Computed values

Within DFT (PBE), monoclinic AlGa5N6 [Cm] is found to have a lattice parameter a of 16.64 Å, a b-axis lattice constant of 3.203 Å, a c-axis lattice parameter of 5.211 Å and a conventional unit cell angle β of 90.03 °. Within rVV10, Sn-site Tl (site 1 of 4) in monoclinic Sn2Ge2SSe3 [Pm] (12.5% Tl) is found to have a lattice parameter a of 8.906 Å, a b-axis lattice constant of 4.042 Å, a c-axis lattice parameter of 11.62 Å, a ⟨d_NN⟩ (dopant site, 3-fold coordination) of 3.098 Å and a change in cell volume per atom of -0.301 %. trigonal Ga3PAsSb [P3m1] was studied in DFT (PBEsol), where its lattice parameter a equals 4.057 Å, its c-axis lattice parameter equals 9.965 Å, its ρ equals 5.105 g/cm³, its avg. NN distance r_NN equals 2.434 Å and its shortest interatomic distance equals 2.363 Å. Within DFT (PBE), Mg-site Pb (next to 6 Cd and 6 Mg) in orthorhombic CdMg2 [Cmcm] (1 in 24) is found to have a lattice parameter a of 3.257 Å, a b-axis lattice constant of 16.12 Å, a c-axis lattice parameter of 5.075 Å, a ⟨d_NN⟩ (dopant site, 12-fold coordination) of 3.237 Å and a change in cell volume per atom of 1.754 %. GeSiO4 [P21/c] was studied in DFT (PBE), where its lattice parameter a equals 5.169 Å, its b-axis lattice constant equals 4.370 Å, its c-axis lattice parameter equals 5.168 Å, its ρ equals 5.143 g/cm³, its avg. NN distance r_NN equals 1.796 Å and its conventional unit cell angle β equals 114.3 °. Within DFT (PBEsol), As-site Se in tetragonal Y2AsBr3 [P4/mmm] (1 in 4) is found to have a lattice parameter a of 5.668 Å, a c-axis lattice parameter of 5.520 Å, a ⟨d_NN⟩ (dopant site, 4-fold coordination) of 2.899 Å and a change in cell volume per atom of -0.080 %. Mg substituting for Ca in CaNiH3 [R-3m] (1 in 7) was studied in DFT (PBEsol), where its lattice parameter a equals 4.886 Å, its c-axis lattice parameter equals 5.993 Å, its ⟨d_NN⟩ (dopant site, 12-fold coordination) equals 2.446 Å and its change in cell volume per atom equals -2.023 %. trigonal Ga2In2SSe3 [P3m1] was studied in PBE+D3(BJ), where its lattice parameter a equals 3.852 Å and its c-axis lattice parameter equals 16.36 Å. Within PBE+D3(BJ), mitrofanovite Pt3Te4 is found to have a lattice parameter a of 4.002 Å and a c-axis lattice parameter of 34.82 Å. In experiments on it, a = 3.988, c = 35.39 Å (rhombohedral, hexagonal axes). Within DFT (PBE), tetragonal B2AsSb [P-4m2] is found to have a lattice parameter a of 3.561 Å, a c-axis lattice parameter of 5.058 Å, a ρ of 5.651 g/cm³, an avg. NN distance r_NN of 2.157 Å and an avg. distance from Sb to its 4 NNs of 2.242 Å. Within r2SCAN meta-GGA, tetragonal LaBC [I4mm] is found to have a lattice parameter a of 4.067 Å and a c-axis lattice parameter of 6.901 Å. AgCl [R-3m] (under +2.4% of biaxial strain in the (111) plane) was studied in DFT (PBEsol), where its lattice parameter a equals 3.942 Å and its c-axis lattice parameter equals 9.049 Å. Within DFT (PBEsol), TiMo3Ge8 [Pm] is found to have a lattice parameter a of 6.369 Å, a b-axis lattice constant of 3.416 Å, a c-axis lattice parameter of 8.647 Å, a ρ of 8.092 g/cm³, an avg. NN distance r_NN of 2.586 Å and a conventional unit cell angle β of 90.06 °. Within DFT (PBEsol), a substitutional As dopant in hexagonal diamond Sn (1 in 36) is found to have a lattice parameter a of 4.605 Å, a c-axis lattice parameter of 7.548 Å, a ⟨d_NN⟩ (dopant site, 4-fold coordination) of 2.743 Å and a change in cell volume per atom of -0.668 %. monoclinic MoW3S2Se6 [Pm] was studied in PBE+D3(BJ), where its lattice parameter a equals 5.620 Å, its b-axis lattice constant equals 3.248 Å and its c-axis lattice parameter equals 12.66 Å. Pb substituting for B (site 3 of 5) in GaB5P3As3 [P3m1] (1 in 15) was studied in r2SCAN meta-GGA, where its lattice parameter a equals 3.444 Å, its c-axis lattice parameter equals 17.19 Å, its ⟨d_NN⟩ (dopant site, 4-fold coordination) equals 2.558 Å and its change in cell volume per atom equals 5.938 %. Within DFT (PBEsol), tetragonal MnMgGe [P4/nmm] is found to have a lattice parameter a of 3.828 Å, a c-axis lattice parameter of 6.442 Å, a ρ of 5.344 g/cm³, an avg. NN distance r_NN of 2.556 Å and a shortest interatomic distance of 2.446 Å. Measurements on it find a = 3.97, c = 6.552 Å (diffraction). Within r2SCAN meta-GGA, Pt-site Cu in cubic Laves phase Pt2Ca (1 in 16) is found to have a lattice parameter a of 7.641 Å, a ⟨d_NN⟩ (dopant site, 6-fold coordination) of 2.634 Å and a change in cell volume per atom of -0.689 %. 15R-SiC was studied in DFT (PBE), where its lattice parameter a equals 3.095 Å and its c-axis lattice parameter equals 37.97 Å. Experiment gives it a = 3.079, c = 37.78 Å (15R). W substituting for Mo (site 1 of 2) in MoN [P63/mmc] (under -0.8% of biaxial strain in the (0001) plane, 1 in 16) was studied in DFT (PBEsol), where its lattice parameter a equals 2.809 Å, its c-axis lattice parameter equals 11.36 Å, its ⟨d_NN⟩ (dopant site, 6-fold coordination) equals 2.112 Å and its change in cell volume per atom equals 0.101 %. Within r2SCAN meta-GGA, trigonal AlGaAs2 [P3m1] is found to have a lattice parameter a of 4.000 Å and a c-axis lattice parameter of 19.76 Å. Within r2SCAN meta-GGA, TiO2-II is found to have a lattice parameter a of 4.550 Å, a b-axis lattice constant of 5.515 Å and a c-axis lattice parameter of 4.909 Å. Experimentally, it has a = 4.531, b = 5.501, c = 4.906 Å (powder, on the paper's own axes). Within r2SCAN meta-GGA, PdGa5 [I4/mcm] is found to have a lattice parameter a of 6.428 Å and a c-axis lattice parameter of 9.918 Å. Measurements on it find a = 6.448, c = 10.003 Å (Ga5Pd type). orthorhombic CrMgO4 [Cmcm] was studied in DFT (PBEsol), where its lattice parameter a equals 5.479 Å, its b-axis lattice constant equals 8.340 Å and its c-axis lattice parameter equals 6.376 Å. When it is measured, a = 5.497, b = 8.368, c = 6.147 Å (diffraction, on the paper's own axes). Within DFT (PBEsol), Na2TaNbO6 [R3] is found to have a lattice parameter a of 5.334 Å and a c-axis lattice parameter of 15.65 Å. As substituting for S (next to 3 Cd and 1 Zn) in Cd2ZnS2Se [P3m1] (12.5% As) was studied in DFT (PBE), where its lattice parameter a equals 4.135 Å, its c-axis lattice parameter equals 10.27 Å, its ⟨d_NN⟩ (dopant site, 4-fold coordination) equals 2.560 Å and its change in cell volume per atom equals 1.057 %. Ti substituting for Zr in HfZrC2 [P4/mmm] (1 in 8) was studied in DFT (PBEsol), where its lattice parameter a equals 3.265 Å, its c-axis lattice parameter equals 4.619 Å, its ⟨d_NN⟩ (dopant site, 6-fold coordination) equals 2.259 Å and its change in cell volume per atom equals -1.302 %. Within r2SCAN meta-GGA, Si substituting for Al (site 2 of 3) in GaAl3O6 [P1] (1 in 9) is found to have a lattice parameter a of 2.906 Å, a b-axis lattice constant of 5.733 Å, a c-axis lattice parameter of 6.158 Å, a ⟨d_NN⟩ (dopant site, 6-fold coordination) of 1.831 Å and a change in cell volume per atom of 0.344 %. Within DFT (PBEsol), C-site Si in Zr2CS MAX phase (1 in 8) is found to have a lattice parameter a of 3.431 Å, a c-axis lattice parameter of 12.15 Å, a ⟨d_NN⟩ (dopant site, 6-fold coordination) of 2.491 Å and a change in cell volume per atom of 2.965 %. β-MgAgSb was studied in DFT (PBE), where its lattice parameter a equals 4.455 Å, its c-axis lattice parameter equals 6.895 Å, its ρ equals 6.162 g/cm³, its avg. NN distance r_NN equals 2.929 Å and its shortest interatomic distance equals 2.903 Å. rhombohedral FeNi [R-3m] was studied in DFT (PBE), where its lattice parameter a equals 2.519 Å, its c-axis lattice parameter equals 12.39 Å, its ρ equals 8.384 g/cm³, its avg. NN distance r_NN equals 2.519 Å and its shortest interatomic distance equals 2.519 Å. When FeNi (tetrataenite, P4/mmm) is measured, the density is 8.275 g/cm³ (calculated from cell). Within r²SCAN+D3(BJ), In-site Cd (site 2 of 3) in trigonal GaIn3Te4 [P3m1] (8.33% Cd) is found to have a lattice parameter a of 4.269 Å, a c-axis lattice parameter of 17.18 Å, a ⟨d_NN⟩ (dopant site, 4-fold coordination) of 2.795 Å and a change in cell volume per atom of -1.601 %.